Calculated properties

| crystal | symmetry | system | observed | method | remark | result |
|---|---|---|---|---|---|---|
| LaMg₅Sr₄ | P4/mmm | - | - | MS-B86bl | - | computed electronic band gap 0.00 eV |
| BiAu₂Y₂ | P4/mbm | - | - | DFT (PBEsol) | - | enthalpy of formation -0.85 eV/atom |
| HgCdSeTe | Pmc2₁ | phosphorus-on-tellurium substitution (PTe), P doping level: 12.5% | - | DFT (r2SCAN) | - | a-axis lattice constant 4.434 Å; length of lattice vector b 7.734 Å; unit-cell edge length c 7.344 Å; mean dopant–neighbour distance over the 4 closest atoms 2.491 Å; volume change per atom -2.241 % |
| Au₂Cs₃Br(110) surface | P4/mmm | 5.9 Å slab | - | DFT (PBEsol) | - | ionization potential (IP) 3.55 eV |
| SnZr₂SiTe₂ | P4̄m2 | neutral zirconium vacancy defect (VZr), 24-atom cell, chemical potentials of the pure elements | - | DFT (r2SCAN) | - | E_f 3.15 eV |
| ordered TlCl₀.₆Br₀.₄ | C2/m | oxygen-on-chlorine substitution (OCl) (6-fold site), O doping level: 11.1% | - | DFT (PBEsol) | doubtful | total spin magnetic moment of the cell 0.500 μB; largest on-site spin moment 0.215 μB |
| Hf₈Si | I4/mmm | - | - | DFT (PBEsol) | - | lowest Γ-point phonon frequency excluding acoustic modes (imaginary reported as negative) 75.74 cm-1 |
| TiSe₂ (titanium diselenide) | R3̄m | ultrathin sheet, 1 monolayer | - | DFT (LDA) | - | density of electronic states g(E) within roughly 0.2 eV on either side of the Fermi level 0.329 states/eV per atom |
| NiSe2O5 | C2/c | - | - | hybrid DFT (HSE06) | - | a-axis lattice constant 7.911 Å; length of lattice vector b 10.52 Å; unit-cell edge length c 5.769 Å |
| Ta2W2VC5 | I4/mmm | (110) surface, 8.7 Å film | - | DFT (PBEsol) | - | electron work function 4.07 eV |
| In₂AlMnBa | P4/mmm | - | - | hybrid DFT (HSE06) | doubtful: the cell and its end members may not have kept one structure | mixing energy relative to BaMnAl₃ and BaMnIn₃ in the Pm3̄m structure 241.2 meV atom⁻¹ |
| Co₂GdSi₂ | I4/mmm | neutral cobalt-on-gadolinium antisite defect (CoGd), 40 atoms per supercell | - | DFT (PBEsol) | - | average outward breathing displacement of the defect's nearest neighbours -0.026 Å; maximum change in position of a host atom 0.058 Å |
| Hg₂K₂AsSb | P3m1 | - | - | hybrid DFT (HSE06) | doubtful: it includes the strain energy of another functional's geometry | enthalpy of formation -0.41 eV/atom |
| Ni₂Mo(001) surface | I4/mmm | 16.1 Å slab | - | DFT (LDA) | - | electron work function 4.58 eV |
| CoRu₄Mo(112̄0) surface | P6̄m2 | 6.7 Å slab | - | DFT (PBEsol) | - | density of electronic states g(E) within roughly 0.2 eV on either side of the Fermi level 1.389 states/eV per atom; electron spin polarization in an energy window around EF -5.62 %; largest on-site spin moment 1.700 μB |
| fluorite-type PtSn2 | Fm-3m | Mg substituting for Sn, 1 in 16 | - | DFT (r2SCAN) | - | a-axis lattice constant 6.446 Å; mean dopant–neighbour distance over the 4 closest atoms 2.801 Å; volume change per atom -1.711 % |
| In2SeS | Pmn21 | sheet, 1 layer | - | r2SCAN+D3(BJ)-ATM+SOC | - | computed lowest direct band-gap energy E_dir 2.188 eV |
| Pd₄LiSr₂Sb₃ | P4̄m2 | - | - | DFT (PBEsol) | - | average volume per atom 21.8 Å³ per atom |
| Pb₃BeS₄ | P4̄3m | - | - | DFT (PBEsol) | - | density of electronic states g(E) within roughly 0.4 eV on either side of the Fermi level 0.161 states/eV per atom |
| CuAu-ordered copper indium diselenide | - | - | CuInSe2 (I-42d): volume = 24.30 Å³/atom (293 K, diffraction) | DFT (PBEsol) | - | average volume per atom 24.1 Å³ per atom |
| W₃Zr₃N₄(100) surface | C2 | 15.7 Å slab | - | DFT (r2SCAN) | - | mean nearest-neighbour distance 2.107 Å; film thickness t from the outermost nuclear positions 14.46 Å; minimum atomic pair distance r_min 2.011 Å |
| Al₂B₂N₃As(010) surface | Cm | 6.6 Å slab | - | hybrid DFT (HSE06) | - | ionization potential (IP) 4.87 eV |
| In₂Mg₇ | P3̄1m | neutral magnesium-on-indium antisite defect (MgIn), 27 atoms per supercell | - | DFT (r2SCAN) | - | average outward breathing displacement of the defect's nearest neighbours -0.005 Å; maximum change in position of a host atom 0.090 Å |
| CuRhCa₃ | Pmmn | - | - | SOGGA | doubtful: it includes the strain energy of another functional's geometry | enthalpy of formation -0.12 eV/atom |